{"compound": "Mo3W2Ta3", "space_group": "Pmmm, orthorhombic", "method": "PBEsol", "ΔH_f [eV per atom]": -0.1}
{"compound": "TaAl2LiO6", "space_group": "R-3, rhombohedral", "method": "RPA@r2SCAN", "ΔH_f [eV per atom]": -3.0}
{"compound": "Cu3AgRu2", "space_group": "Amm2, orthorhombic", "method": "LDA", "remark": "doubtful: it includes the strain energy of another functional's geometry", "ΔH_f [eV per atom]": 0.5}
{"compound": "La2Fe17", "space_group": "R-3m", "method": "LDA", "remark": "doubtful: it includes the strain energy of another functional's geometry", "ΔH_f [eV per atom]": 0.1}
{"compound": "Mg7PbS6Se2", "space_group": "P3m1, trigonal", "method": "HSE06", "ΔH_f [eV per atom]": -1.3}
{"compound": "AlCo3Ti2", "space_group": "R-3m, rhombohedral", "method": "RPA@r2SCAN", "remark": "doubtful: it includes the strain energy of another functional's geometry", "ΔH_f [eV per atom]": -0.3}
{"compound": "WNbS3Se", "space_group": "P3m1, trigonal", "method": "r2SCAN-L", "remark": "doubtful: it includes the strain energy of another functional's geometry", "ΔH_f [eV per atom]": -1.0}
{"compound": "CuNi2Ir3", "space_group": "P3m1, trigonal", "method": "RPA@PBEsol", "remark": "doubtful: it includes the strain energy of another functional's geometry", "ΔH_f [eV per atom]": 0.1}
{"compound": "La2NAs", "space_group": "P4/nmm, tetragonal", "method": "r2SCAN", "ΔH_f [eV per atom]": -1.7}
{"compound": "IrFeTaTi", "space_group": "F-43m, cubic", "method": "r2SCAN", "ΔH_f [eV per atom]": -0.5}
{"compound": "Rh4VHf3", "space_group": "I4/mmm, tetragonal", "method": "HSE06", "remark": "doubtful: it includes the strain energy of another functional's geometry", "ΔH_f [eV per atom]": -0.9}
{"compound": "RhNa3O4", "space_group": "I4/mmm, tetragonal", "method": "HSE06", "remark": "doubtful: it includes the strain energy of another functional's geometry", "ΔH_f [eV per atom]": -1.0}
{"compound": "MgCd4Se5", "space_group": "I-4, tetragonal", "method": "PBEsol", "ΔH_f [eV per atom]": -0.7}
{"compound": "NiAl", "space_group": "P213", "method": "PBEsol", "ΔH_f [eV per atom]": -0.6, "experimental value": "NiAl (Pm-3m): formation enthalpy = -120 kJ/mol (give or take 0.041, by oxide melt solution calorimetry)"}
{"compound": "Hf4Si2CN", "space_group": "P-3m1, trigonal", "method": "HSE06", "ΔH_f [eV per atom]": -1.0}
{"compound": "lithium niobate-type ZnGeO3", "method": "PBEsol", "ΔH_f [eV per atom]": -1.6}
{"compound": "Hf2SiGeO8", "space_group": "Cmmm, orthorhombic", "method": "r2SCAN+rVV10", "remark": "doubtful: it includes the strain energy of another functional's geometry", "ΔH_f [eV per atom]": -3.1}
{"compound": "AgKH3", "space_group": "I4/mmm, tetragonal", "method": "PBEsol", "ΔH_f [eV per atom]": 0.0}
{"compound": "Sn4CuPd2Ni", "space_group": "C2/m, monoclinic", "method": "HSE06", "ΔH_f [eV per atom]": -0.4}
{"compound": "PtCo4Mo", "space_group": "F-43m, cubic", "method": "PBEsol", "ΔH_f [eV per atom]": 0.0}
{"compound": "Zn2BePbSe4", "space_group": "P3m1, trigonal", "method": "PET-OMat-S+D3(BJ) (machine-learned potential)", "ΔH_f [eV per atom]": -0.5}
{"compound": "K5PdAgO2", "space_group": "P4/mmm", "method": "PBEsol", "ΔH_f [eV per atom]": -0.6}
{"compound": "HgCaRb2F6", "space_group": "Fm-3m, cubic", "method": "r2SCAN", "ΔH_f [eV per atom]": -2.9}
{"compound": "Y2S2Se", "space_group": "R-3m", "method": "rMS-RPBEl", "remark": "doubtful: it includes the strain energy of another functional's geometry", "ΔH_f [eV per atom]": -2.0}
{"compound": "Ni2TiO4", "space_group": "Fd-3m", "method": "r2SCAN", "ΔH_f [eV per atom]": -2.1}
{"compound": "In3PAsSb", "space_group": "Pm", "method": "LDA", "remark": "doubtful: it includes the strain energy of another functional's geometry", "ΔH_f [eV per atom]": -0.1}
{"compound": "CsRb2MnO4", "space_group": "I-42m", "method": "HSE06", "ΔH_f [eV per atom]": -1.5}
{"compound": "cubic perovskite TlNiF3", "space_group": "Pm-3m", "method": "HSE06", "remark": "not the ground state", "ΔH_f [eV per atom]": -2.2}
{"compound": "PbLi2MgS4", "space_group": "I-42m, tetragonal", "method": "HSE06", "ΔH_f [eV per atom]": -1.0}
{"compound": "SnTi2BaO6", "space_group": "P4/mmm, tetragonal", "method": "PBEsol", "ΔH_f [eV per atom]": -2.8}
{"compound": "In3S4", "space_group": "P-43m, cubic", "method": "r2SCAN", "ΔH_f [eV per atom]": -0.6}
{"compound": "Cd2Co", "space_group": "Fddd, orthorhombic", "method": "MACE-MPA-0 (machine-learned potential)", "ΔH_f [eV per atom]": 0.2}